Simulation summary

La6GaSb2 (space group P-62m) / HSE06 / density of states within about 0.2 eV of the Fermi level 0.957 states/eV per atom
Hf3Si, thin film exposing the (111) face, roughly 7 Å in thickness, outermost Hf sites occupied by Ti / r²SCAN / density of states within about 0.2 eV of the Fermi level 0.834 states/eV per atom / spin polarisation near the Fermi level -2.91 % / largest spin moment on one atom 1.205 μB
RhZn, (110) film, about 10 Å thick / HSE06 / density of states within about 0.2 eV of the Fermi level 0.380 states/eV per atom
Ba2Zn (space group I4/mmm), (110)-oriented surface, slab thickness = 14.3 Å / HSE06 / density of states within about 0.2 eV of the Fermi level 0.939 states/eV per atom
Au6Ag5Ge (space group Immm), (001)-oriented surface, slab thickness = 6.1 Å / r²SCAN / density of states within about 0.2 eV of the Fermi level 0.282 states/eV per atom
ZrPdAg (space group I4mm), (110) surface, 4.9 Å film / HSE06 / density of states within about 0.2 eV of the Fermi level 0.608 states/eV per atom
SrMnSb2 (space group P4/nmm) / LDA (remark: not the ground state) / density of states within about 0.2 eV of the Fermi level 0.793 states/eV per atom / spin polarisation near the Fermi level -9.45 % / largest spin moment on one atom 2.912 μB; vs experiment: SrMnSb2 (orthorhombic Pnma): ordered moment = 3.8 μB (for Mn, neutron diffraction)
Mg2Ru2Sn (space group P4/mbm), (100)-oriented surface, slab thickness = 13.2 Å / HSE06 / density of states within about 0.2 eV of the Fermi level 0.518 states/eV per atom
YPtAu2 (space group I4/mmm), (100)-oriented surface, slab thickness = 8.1 Å / SOGGA / density of states within about 0.2 eV of the Fermi level 0.527 states/eV per atom
ScPdCuSn (space group F-43m), (110)-oriented surface, slab thickness = 6.8 Å / PBEsol / density of states within about 0.2 eV of the Fermi level 0.679 states/eV per atom
RhPd3As8 (space group R-3), (0001)-oriented surface, slab thickness = 6.9 Å / LDA (remark: doubtful: the cells may differ in a second way, such as a distortion that only some of them made, so their differences needn't come from the stated change) / density of states within about 0.2 eV of the Fermi level 0.492 states/eV per atom
YTaN2 (space group P6_3/mmc), (11-20)-oriented surface, slab thickness = 6.3 Å / r²SCAN+SOC / density of states within about 0.2 eV of the Fermi level 0.377 states/eV per atom
NiF3, thin film exposing the (11-20) face, roughly 10 Å in thickness, outermost F sites occupied by Br / PBEsol / density of states within about 0.2 eV of the Fermi level 0.236 states/eV per atom / spin polarisation near the Fermi level 2.94 % / largest spin moment on one atom 1.635 μB
Ni5GeS2 (space group I4/mmm), 2D form, 2-layer stack / LDA / density of states within about 0.2 eV of the Fermi level 0.613 states/eV per atom
BaAl2Sn2 (space group P4/nmm), (100)-oriented surface, slab thickness = 5.1 Å / TASK (remark: doubtful) / density of states within about 0.2 eV of the Fermi level 0.304 states/eV per atom
Hf2Zr3Rh3 (space group Immm), (100)-oriented surface, slab thickness = 5.1 Å / PBEsol / density of states within about 0.2 eV of the Fermi level 0.879 states/eV per atom
Ir3Co (space group Imm2), (100)-oriented surface, slab thickness = 5.4 Å / r²SCAN / density of states within about 0.2 eV of the Fermi level 1.041 states/eV per atom / spin polarisation near the Fermi level 2.32 % / largest spin moment on one atom 2.236 μB
RuO2 (space group C2/m), (001)-oriented surface, slab thickness = 10.8 Å / vdW-DF-C09 / density of states within about 0.2 eV of the Fermi level 0.624 states/eV per atom
ε-TaN (space group P-62m), (10-10)-oriented surface, slab thickness = 16.5 Å / r²SCAN / density of states within about 0.2 eV of the Fermi level 0.222 states/eV per atom
CaCu2Ge (space group P63/mmc) / r²SCAN+SOC / density of states within about 0.2 eV of the Fermi level 0.350 states/eV per atom
TiNb3C2As2 (space group P3m1), (11-20)-oriented surface, slab thickness = 8.2 Å / HSE06 / density of states within about 0.2 eV of the Fermi level 0.391 states/eV per atom
CaAuAs (space group P-6m2), (11-20) surface, 15.2 Å film / HSE12s / density of states within about 0.2 eV of the Fermi level 0.188 states/eV per atom
SrAuP (space group P-6m2) / HSE06 / density of states within about 0.2 eV of the Fermi level 0.153 states/eV per atom / mean Fermi velocity 4.538 10⁵ m/s
PdPS (space group P2_13), (001)-oriented surface, slab thickness = 14.5 Å / HSE06 / density of states within about 0.2 eV of the Fermi level 0.224 states/eV per atom